First-principles data

monoclinic C2N3Ti4V (C2/m), isolated Cu solute atom
functional: DFT-r2SCAN
dissolution energy of copper: 2.64 eV
heat of solution of copper at its solubility limit: 2.64 eV
Cu impurity relaxation volume Ω_rel: 1.3 Å3
heat of solution at saturation minus that from the element: 0.00 eV

trigonal C3NaO6Zr6 (P-31m)
functional: DFT-r2SCAN
B_0: 77 GPa

PtHg2Bi (Cmce)
functional: DFT-r2SCAN
volume: 25.6 A^3/atom

orthorhombic NdO4Ta (Pbca)
functional: r2SCAN, with faces that a learned potential relaxed and DFT didn't
5 nm particle formation energy from slabs optimized with a machine learning potential rather than DFT: -3.308 eV per atom

YZrGe2 (P21/m)
functional: DFT-r2SCAN
net spin moment: 0.00 μ_B/atom

rhombohedral B2Ca3O6 (R-3c)
functional: DFT-r2SCAN
volume: 11.5 A^3/atom
experiment: volume = 11.59 Å³/atom (diffraction)

triclinic AsBr2La8LuS8SbSc7Se12 (P1)
functional: DFT-r2SCAN
B_0: 67 GPa

monoclinic Bi6Cl6MoO9 (C2/m)
functional: r2SCAN+D4
elastic shear modulus: 29 GPa
Young's modulus of elasticity: 72 GPa

tetragonal AcFSe (P4/nmm)
functional: the study of doping limits (r2SCAN, against HSE06's band edges)
p-type Fermi level limit above E_v: 0.20 eV
n-type doping limit (E_CBM − E_F): -0.89 eV

rhombohedral Ge17Te2 (R-3m)
functional: r2SCAN+rVV10
density ρ: 5.45 g/cm3
decomposition energy ΔE_d (compound minus competing phases): 43 meV atom⁻¹
cohesive energy of the solid: 3.87 eV per atom

Co3IrGe3Sb6Se3 (R3)
functional: r2SCAN+rVV10
elastic shear modulus: 69 GPa
Young's modulus of elasticity: 169 GPa

LuPuO4 (I41/amd)
functional: DFT-r2SCAN
formation energy per atom: -3.46 eV per atom

GeSb2Te (R3m)
functional: r2SCAN+rVV10
B_0: 28 GPa

Ca4ScGaAl2O10 (P21/c), (011) surface
functional: DFT-PBEsol
surface formation energy: 1.28 J/m2

trigonal Al2MgPt2 (P-3m1)
functional: DFT-r2SCAN
density ρ: 9.36 g/cm3
decomposition energy ΔE_d (compound minus competing phases): 35 meV atom⁻¹
cohesive energy of the solid: 5.03 eV per atom
total DOS at the Fermi energy: 0.31 per eV per atom

tetragonal CsNi4Sb2Ta3 (P4/nmm)
functional: r2SCAN+rVV10
density ρ: 8.51 g/cm3
decomposition energy ΔE_d (compound minus competing phases): 192 meV atom⁻¹
cohesive energy of the solid: 5.28 eV per atom
total DOS at the Fermi energy: 0.76 per eV per atom